Calculated properties

When LaNaOTe in P4/nmm is calculated with BEEF-vdW (remark: without LO-TO splitting), the highest-frequency Γ mode without LO–TO splitting is 409 cm-1.
When lithium niobite (LiNbO2) in P6_3/mmc, #194 (-3% uniaxial strain along [11-20], other dimensions held) is calculated with PBEsol (remark: without LO-TO splitting), the highest-frequency Γ mode without LO–TO splitting is 726 cm-1.
When MgCO3 in P321 is calculated with PBEsol (remark: without LO-TO splitting), the highest-frequency Γ mode without LO–TO splitting is 1457 cm-1. Experimentally, MgCO3 (R-3c) has a highest zone-centre phonon of 1446 cm⁻¹ (single crystal, Raman).
When HfTi2NbN4 in Pmm2, #25 is calculated with PBEsol (remark: without LO-TO splitting), the highest-frequency Γ mode without LO–TO splitting is 720 cm-1.
When CdZnGeSe4 in I-4 (+1.2% uniaxial strain along [100]) is calculated with PBEsol (remark: without LO-TO splitting), the highest-frequency Γ mode without LO–TO splitting is 275 cm-1.
We ran GFN1-xTB (tight binding) on 4H-germanium (+1.2% biaxial strain in the (11-20) plane) (remark: without LO-TO splitting) and found that its highest-frequency Γ mode without LO–TO splitting is 226 cm-1. Measurements on unstrained Ge (diamond, Fd-3m) find a highest zone-centre phonon of 300.7 cm⁻¹ (single crystal, 298 K, Raman scattering).
When 4Hb-tantalum(IV) sulfide in P6_3/mmc, #194 (-2.25% biaxial strain in the (11-20) plane, other dimensions held) is calculated with r2SCAN+D3(BJ) (remark: without LO-TO splitting), the highest-frequency Γ mode without LO–TO splitting is 408 cm-1. In experiments on unstrained TaS2 (2H, P63/mmc), the highest zone-centre phonon is 404 cm⁻¹ (single crystal, 300 K, Raman spectroscopy).
We ran HISS on ordered NaSn0.5Ge0.5Br3 in R3, #146 (remark: doubtful: the cell's symmetry or starting geometry may have kept it from a lower structure; without LO-TO splitting) and found that its highest-frequency Γ mode without LO–TO splitting is 161 cm-1.